Calculated properties

Q: What does PBE give for EuTiO3 [Pm-3m] (+2% uniaxial strain along [110])?
A: The total magnetic moment per atom is 1.4 μ_B/atom.
Experiment gives unstrained EuTiO3 (perovskite, slightly tetragonal at low temperature, I4/mcm) a saturation moment per atom of 1.346 μB (powder, SQUID magnetometry).

Task: estimate the r2SCAN result for LaCo₂Bi₂O₇ [No. 36].
Answer: total magnetic moment per atom 0.6 μ_B/atom

Q: What does PBEsol give for β-Co (at 5 GPa)?
A: The total magnetic moment per atom is 1.6 μ_B/atom.
Experimentally, Co (fcc, Fm-3m) at ambient pressure has a saturation moment per atom of 1.7 μB (bulk phase value).

Task: estimate the WC result for Ti2TaVO8 [Pmm2] (+4.5% shear strain between [100] and [001]).
Answer: total magnetic moment per atom 0.1 μ_B/atom

Q: What does revTPSS give for Sb₂RuFeO₆ [No. 146]?
A: The total magnetic moment per atom is 0.4 μ_B/atom.

Q: What does r2SCAN give for antifluorite K2ReCl6 [Fm-3m] (remark: not the ground state)?
A: The total magnetic moment per atom is 0.3 μ_B/atom.

Q: What does PBE give for TiVO4 [Imm2]?
A: The total magnetic moment per atom is 0.2 μ_B/atom.

Q: What does r2SCAN give for CoRu₂P₂O₁₀ [No. 14]?
A: The total magnetic moment per atom is 0.0 μ_B/atom.

Q: What does LDA give for Ba2LaFe3O9 [P-3m1] (at 5 GPa)?
A: The total magnetic moment per atom is 0.6 μ_B/atom.

Task: estimate the PBEsol result for VCr₃C₄ [No. 47].
Answer: total magnetic moment per atom 0.3 μ_B/atom

Task: estimate the PBEsol result for MoReTe₄ [No. 187].
Answer: total magnetic moment per atom 0.1 μ_B/atom

Q: What does r²SCAN+D3(BJ) give for VOCl [No. 59] (-1.6% biaxial strain in the (001) plane)?
A: The total magnetic moment per atom is 0.7 μ_B/atom.

Task: estimate the PBEsol result for Pt₄Ni₄Ge₃V₅ [No. 6].
Answer: total magnetic moment per atom 0.1 μ_B/atom

Q: What does PBE+U give for EuH₂ [No. 225]?
A: The total magnetic moment per atom is 2.3 μ_B/atom.

Task: estimate the LDA result for AlVO₃ [No. 161].
Answer: total magnetic moment per atom 0.4 μ_B/atom

Q: What does PBEsol give for kesterite Cu₂NiSnS₄?
A: The total magnetic moment per atom is 0.1 μ_B/atom.

Task: estimate the r2SCAN result for RuCoNi [No. 12] (+1.5% uniaxial strain along [010]).
Answer: total magnetic moment per atom 1.0 μ_B/atom

Q: What does PBE give for L12 PtNi3 [Pm-3m]?
A: The total magnetic moment per atom is 0.6 μ_B/atom.
Measurements on it find a saturation moment per atom of 0.38 μB (Cu3Au type (L1_2), ordered, annealed, ordered; extrapolated to 0 K).

Task: estimate the PBE+U result for SrNiC₂O₆ [No. 166].
Answer: total magnetic moment per atom 0.0 μ_B/atom

Q: What does PBE+U give for AgCoF₄ [No. 198]?
A: The total magnetic moment per atom is 0.7 μ_B/atom.

Task: estimate the PBE result for CoPt [P63/mmc].
Answer: total magnetic moment per atom 1.1 μ_B/atom
Experiment gives CoPt (tetragonal, P4/mmm) a saturation moment per atom of 1.18 μB (low temperature).

Q: What does PBEsol give for Na₂NiO₆ [No. 148]?
A: The total magnetic moment per atom is 0.1 μ_B/atom.

Task: estimate the PBE result for CsCrBr₃ [No. 12].
Answer: total magnetic moment per atom 0.8 μ_B/atom

Task: estimate the PBE+U result for Eu₃Ga₃Sn₄ [No. 220].
Answer: total magnetic moment per atom 0.0 μ_B/atom